Computed values

1. C, free-standing 2D crystal, +1.5% uniaxial strain along a shortest lattice vector: DFT (PBE) mean nearest-neighbour distance 1.423 Å, thickness t measured between outermost atomic centres 0.000 Å, minimum first-shell distance around C 1.423 Å, longest C bond length in the first coordination shell 1.437 Å, in-plane strain perpendicular to the loading direction -0.259 %
2. LuSbPNF<sub>2</sub> (space group Pm, #6), +0.8% biaxial strain in the (010) plane: DFT (PBE) atomic volume 18.5 Å³/atom
3. anatase (TiO<sub>2</sub>), -1.6% biaxial strain in the (100) plane: DFT (r2SCAN) atomic volume 11.2 Å³/atom; vs lab value: unstrained TiO2 (I41/amd): volume 12.01 Å³/atom (diffraction)
4. Sn (space group Ia-3, #206), +1% uniaxial strain along [001]: DFT (PBEsol) atomic volume 31.5 Å³/atom; vs lab value: unstrained Sn (I41/amd): volume 27.06 Å³/atom (298 K, diffraction)
5. ScInGaAlN<sub>4</sub> (space group Pm, #6): DFT (PBEsol) calculated energy band gap 1.83 eV
6. Mo (space group Im-3m, #229): DFT-LDA bulk elastic modulus 290 GPa; vs lab value: bulk modulus 273 GPa (bcc, powder, 300 K, synchrotron XRD in diamond anvil cell)
7. Sn<sub>2</sub>PbSi<sub>5</sub> (space group P-42m, #111): DFT (PBEsol) atomic volume 25.5 Å³/atom
8. Mn (space group Im-3m, #229): DFT (PBEsol) (remark: not the ground state) DOS near E<sub>F</sub> (about ±0.2 eV) 2.082 states/eV per atom, avg. Fermi velocity v<sub>F</sub> 2.600 10⁵ m/s, spin polarization near E<sub>F</sub> 51.54 %, highest spin moment of any atom 0.815 μB; vs lab value: Mn (I-43m): ordered moment 0.2 μB (for Mn)
9. C54 RuAl<sub>2</sub>: rev-vdW-DF2 (remark: doubtful: it includes the strain energy of another functional's geometry) E<sub>f</sub> -0.68 eV per atom
10. FeB-type TiSi (space group Pnma), -3.6% uniaxial strain along [100], other dimensions held: WC DOS near E<sub>F</sub> (about ±0.2 eV) 0.279 states/eV per atom
11. WMoS<sub>4</sub>, free-standing 2D crystal: LAK EA 4.04 eV
12. CoAgAl<sub>2</sub> (space group P4mm, #99): DFT (PBEsol) E<sub>f</sub> -0.13 eV per atom
13. BeSc<sub>3</sub>PS<sub>4</sub> (space group P-43m, #215): DFT (PBEsol) calculated min. direct gap 1.280 eV
14. Hf<sub>3</sub>TiO<sub>8</sub> (space group C222, #21), +2% biaxial strain in the (001) plane: DFT (PBE) (remark: doubtful) directionally averaged hole effective mass (harmonic mean) 2.371 m0
15. GeSe (space group Fm-3m, #225), on the lattice of SnSe: DFT (r2SCAN) isotropic Poisson ratio (VRH) 0.070, longitudinal acoustic velocity (polycrystalline average) 3.668 km/s, isotropic aggregate V<sub>S</sub> 2.494 km/s, elastic Debye temperature θ<sub>D</sub> 269.2 K
16. Ge2HfSiN4O2 (space group P1), +2% uniaxial strain along [010], other dimensions held: DFT (PBE) CBM effective mass 0.44 m0